Crystal  Space group  Case  Functional  Remark  net magnetization [Bohr magnetons per atom]  experiment
Ta3CrSe8  -  sheet  PW91  -  0.13  -
CoZn(10-10) surface  No. 194  6.8 Å film  GGA-PBE  -  0.69  -
L10 PtFe(110) surface  -  5.7 Å film  GGA-PBE  -  1.75  -
TiCrSb2  -  (10-10)-oriented slab, about 14 Å thick, with Bi for the outermost Sb  LDA  -  0.61  -
ferrite (Fe)  -  (001) facet, 4.2 Å film  GGA-PBEsol  -  2.75  -
Co3Pd(100) surface  No. 44  5.1 Å film  r²SCAN  -  1.54  -
RuRhCo2  P4/mmm  -  optB88-vdW  -  0.60  -
MnBi2Te4  R-3m  sheet, 2 layers  LDA  -  0.71  -
cubic perovskite BaRuO3  -  -  RPBE  -  0.36  saturation moment per atom = 0.16 μB (3C cubic perovskite)
CoNiCu  -  (100) film, about 12 Å thick ({0001} on the underlying hexagonal axes), with Ru for the outermost Co  r²SCAN  -  0.63  -
Nb2WVO8(010) surface  No. 35  10.2 Å film  revPBE  not the ground state  0.17  -
Ti3Co2PdGe3  Amm2  -  LDA  -  0.00  -
Y3TiO6  No. 146  -  optB88-vdW  -  0.10  -
PtCoO2 delafossite(11-20) surface  -  5.6 Å film  GGA-PBEsol  -  0.24  -
CoNiAl2  No. 63  -  GGA-PBE  -  0.10  -
Co3Ru  No. 221  -  GGA-PBE  -  0.90  -
AgIr  No. 123  -  GGA-PBEsol  doubtful  0.18  -
MoFe2B4(001) surface  No. 71  12.5 Å film  r²SCAN  -  0.42  -
MnZnOS(11-20) surface  No. 156  7.3 Å film  LDA+U  -  1.25  -
CoCu2(100) surface  No. 139  6.1 Å film  WC  -  0.55  -
Cs4MnCoS4  I222  -  r²SCAN  -  0.80  -
HfVSe4  No. 12  freestanding sheet, 2 layers  rSCAN  -  0.19  -
VSn2S6  No. 12  -  r2SCAN+rVV10  -  0.11  -
TiFe3Co2  No. 65  -  AM05  doubtful  1.55  -
Mn3CoIr2Ge6  No. 65  -  GGA-PBEsol  -  0.44  -
MnCo(11-20) surface  No. 187  6.1 Å film  GGA-PBEsol  doubtful  0.83  -
Cr3NiSb4  P-3m1  (10-10) surface, 10.3 Å film  LDA  -  1.10  -
Co  Fm-3m  (001) surface, 8.7 Å film  GGA-PBEsol  -  1.71  -
MnAs(100) surface  No. 62  5.4 Å film  GGA-PBE  -  1.46  -
MnAu2(001) surface  No. 139  8.7 Å film  LDA  -  1.37  -
BiCrO3  No. 155  -  GGA-PBE  -  0.60  BiCrO3 (C2/c): saturation moment per atom = 0.01 μB (in a saturating field, approximate weak net moment of antiferromagnet, below 120 K)
Li2VAlO4  -  (100)-oriented slab, about 10 Å thick (on the ordered crystal's own axes)  r²SCAN  -  0.25  -